compound & symmetry & case & method & remark & result & measured \\
\hline
monoclinic ordered In$_{0.4}$Al$_{0.6}$Sb & Cm & neutral missing In atom (site 1 of 2), 30-atom supercell, referenced to the pure elements & PBE+D3(BJ) & doubtful: it includes the strain energy of another functional's geometry & E$_f$ 2.09 eV & - \\
tetragonal NbP(110) surface & I4$_1$md & t$_{film}$ = 8.2 Å & GGA-PBE & doubtful: the gap is so narrow that the bands may be crossed or inverted & calculated smallest direct gap 0.212 eV & - \\
orthorhombic Re$_2$MoO$_9$ & Cmmm & N at the O position (site 4 of 4), 1 out of 18 & GGA-PBEsol & - & substitution energy 3.67 eV & - \\
triclinic PbTiO$_3$ & P-1 & - & PBE0 & - & calculated widest DOS gap near the Fermi level E$_F$ 4.463 eV; calculated HOMO-LUMO gap 4.463 eV & - \\
Hf2ZrTiN4 & Cmmm & - & PET-MAD-S 1.6 (machine-learned potential) & - & K$_0$ 225 GPa & - \\
Mo6PtAl & Pm-3 & neutral Al-on-Pt antisite, 32-atom cell & GGA-PBEsol & - & average outward displacement of the defect's nearest neighbors -0.007 angstrom; largest host-atom relaxation distance 0.007 angstrom & - \\
rock-salt PbSe(001) surface & Fm-3m & t$_{film}$ = 9.2 Å & PW91 & - & valence band maximum below the vacuum level 4.56 eV & - \\
rhombohedral CdPTe$_3$ & R-3 & two-dimensional crystal, N = 2 layers & GGA-PBE & - & EA 4.35 eV & - \\
LaYO3 & P3m1 & (11-20) surface, 5.7 Å film & GGA-PBEsol & - & EA 1.32 eV & - \\
ilmenite-type LiTaO$_3$(11-20) surface & - & t$_{film}$ = 5.3 Å & GGA-PBE & - & surface energy 0.55 J/m2 & - \\
trigonal PbSbAsO$_6$ & P312 & - & LDA & doubtful: it includes the strain energy of another functional's geometry & excess enthalpy over a mechanical mixture of P-31m PbSb$_2$O$_6$ and P-31m PbAs$_2$O$_6$ 14.07 meV per atom & - \\
AuCuIn4 & I422 & - & SevenNet-0 (machine-learned potential) & - & atomic volume 21.9 Å^3/atom & - \\
A15 Nb$_3$Ir & - & W at the Nb position, 1 out of 24 & LDA & - & mean density of states in a window of roughly ±0.4 eV centred on E$_F$ 0.783 states/eV per atom & - \\
alpha-cristobalite GeO$_2$(001) surface & P4$_1$2$_1$2 & t$_{film}$ = 9.1 Å & GGA-PBE & - & calculated electronic band gap 1.94 eV & bulk GeO2 (rutile, P42/mnm): band gap = 4.68 eV (10 K, optical absorption) \\
ZnO & - & - & GGA-PBEsol & - & atomic volume 11.8 Å^3/atom & volume = 11.90 Å³/atom (293 K, diffraction) \\
monoclinic Mg$_4$PdZn & C2/m & - & GGA-PBE & - & mean density of states in a window of roughly ±0.2 eV centred on E$_F$ 0.281 states/eV per atom & - \\
HfZrSSe3 & Pm & - & HSE06@PBE & - & calculated electronic band gap 1.04 eV & - \\
CaAlAs & P3m1 & - & PBE+D3(BJ) & - & mean density of states in a window of roughly ±0.2 eV centred on E$_F$ 0.100 states/eV per atom & - \\
GaTe & - & two-dimensional crystal & PBE+D3(BJ) & - & valence band maximum below the vacuum level 5.31 eV & - \\
α-SnO & - & - & r2SCAN+D3(BJ) & - & atomic volume 17.2 Å^3/atom & volume = 17.46 Å³/atom (diffraction) \\
monoclinic AlIn$_2$GaP$_3$As & Cm & - & HSE06+D3(BJ) & - & calculated electronic band gap 1.50 eV & - \\
monoclinic Co$_3$NiCu$_2$ & C2/m & - & SevenNet-0 (machine-learned potential) & without LO-TO splitting & highest optical phonon frequency at Γ 248 cm-1 & - \\
ordered Sn$_{0.5}$Ge$_{0.5}$S$_2$ & - & neutral missing Sn atom in a sheet, 24 atoms/cell & LAK & - & valence band maximum below the vacuum level 6.20 eV & - \\
NbC & - & (0001) film, about 9 Å thick, with Al for the outermost Nb & GGA-PBEsol & - & E$_{vac}$ − E$_F$ 5.00 eV & - \\